Simulation summary

r2SCAN+D3(BJ) run on NbS2 (niobium disulfide) in R-3m finished: atomic volume = 19.8 A^3/atom
DFT-PBEsol run on Ba2CuF6 in I4/mmm (remark: doubtful) finished: atomic volume = 14.7 A^3/atom [experiment: Ba2CuF6 (Cmce): volume = 15.09 Å³/atom (diffraction)]
hybrid DFT (HSE06) run on Mg5HgS4Se2 in P3m1, -1.5% biaxial strain in the (11-20) plane finished: atomic volume = 24.0 A^3/atom
rev-vdW-DF2 run on AlBN2 in P21/m finished: atomic volume = 11.2 A^3/atom
DFT-PBEsol run on Be2Cd3Se4Te in Imm2 finished: atomic volume = 23.8 A^3/atom
DFT-PBEsol run on BiSc2S in R-3m finished: atomic volume = 21.1 A^3/atom
DFT (r2SCAN) run on NbTaN2 in P-3m1 finished: atomic volume = 10.8 A^3/atom
MACE-MPA-0 (machine-learned potential) run on AlNi2Mg in P63/mmc finished: atomic volume = 14.1 A^3/atom
DFT-PBEsol run on Ti4C3As in R-3m finished: atomic volume = 11.5 A^3/atom
DFT-PBEsol run on GaAlV6 in P-4m2, under biaxial strain of -1% in the (001) plane finished: atomic volume = 13.3 A^3/atom
HSE06+D3 run on C6H4N2O4 in P21/c finished: atomic volume = 10.4 A^3/atom [experiment: volume = 10.42 Å³/atom (diffraction)]
r2SCAN+D3(BJ) run on C24H16 in P21, at 8 GPa (remark: doubtful: the cell isn't fully relaxed) finished: atomic volume = 7.1 A^3/atom [experiment: C24H16 (P21) at ambient pressure: volume = 9.31 Å³/atom (293 K, diffraction)]